Calculated properties

Compound	Space group	Method	Result	lab value
Cs$_{2}$TiO$_{8}$P$_{2}$	No. 62	HSE06	calculated minimum direct band gap 5.66 eV	-
AgCrSe$_{2}$ (silver chromium diselenide)	No. 160	HSE06	calculated minimum direct band gap 1.93 eV; bandgap calculated with spin–orbit coupling (SOC) 1.10 eV	band gap = 0.5 eV (ordered layered phase, single crystal, optical conductivity from reflectivity); AgCrSe2 (R3m): smallest direct gap = 0.84 eV (film, 100 nm, optical absorption edge)
HgAgSbSe$_{2}$	No. 11	HSE06	calculated minimum direct band gap 0.74 eV	-
InBa$_{2}$SbTe$_{5}$	No. 62	HSE06	calculated minimum direct band gap 1.39 eV; bandgap calculated with spin–orbit coupling (SOC) 1.18 eV	-
SrSbSe2F	P4/nmm	HSE06	calculated minimum direct band gap 0.16 eV; bandgap calculated with spin–orbit coupling (SOC) 0.00 eV	-
Al$_{2}$Ge$_{2}$O$_{7}$	No. 15	HSE06	calculated minimum direct band gap 5.61 eV; bandgap calculated with spin–orbit coupling (SOC) 5.61 eV; ρ 4.07 g/cm3; signed distance to the hull of all other phases (positive above) 12 meV per atom	-
Ba$_{6}$Ge$_{2}$O	No. 14	HSE06	calculated minimum direct band gap 0.35 eV	-
ferroelectric orthorhombic zirconium oxide	-	HSE06	calculated minimum direct band gap 5.70 eV; bandgap calculated with spin–orbit coupling (SOC) 5.52 eV; ρ 6.04 g/cm3; signed distance to the hull of all other phases (positive above) 22 meV per atom	ZrO2 (monoclinic, P21/c): smallest direct gap = 5.3 eV (electron energy loss spectroscopy); ZrO2 (phase not stated): band gap = 5.8 eV (gate oxide); ZrO2 (α, P21/c): density = 5.68 g/cm³
IrScO$_{4}$	No. 14	HSE06	calculated minimum direct band gap 1.34 eV	-
Ba2MgAsP	Cmc21	HSE06	calculated minimum direct band gap 1.56 eV	-
InZn$_{3}$CuS$_{5}$	No. 20	HSE06	calculated minimum direct band gap 2.06 eV	-
ordered GaAs$_{0.25}$P$_{0.75}$	No. 215	HSE06	calculated minimum direct band gap 1.94 eV; bandgap calculated with spin–orbit coupling (SOC) 1.88 eV	GaAs0.25P0.75 (alloy, F-43m): band gap = 2.12 eV (300 K, indirect, single-crystal epitaxial film, optical measurement)
Ru$_{2}$Sr$_{3}$O$_{9}$	No. 2	HSE06	calculated minimum direct band gap 1.80 eV	-
MoSI	No. 216	HSE06	calculated minimum direct band gap 1.89 eV; bandgap calculated with spin–orbit coupling (SOC) 1.66 eV	-
ordered Hg$_{0.5}$Cd$_{0.5}$Te$_{0.5}$S$_{0.5}$	No. 160	HSE06+D3	calculated minimum direct band gap 0.37 eV; bandgap calculated with spin–orbit coupling (SOC) 0.07 eV; ρ 6.80 g/cm3; signed distance to the hull of all other phases (positive above) 82 meV per atom	-
CdSb-type zinc monoantimonide	-	HSE06	calculated minimum direct band gap 0.95 eV; bandgap calculated with spin–orbit coupling (SOC) 0.56 eV	band gap = 0.56 eV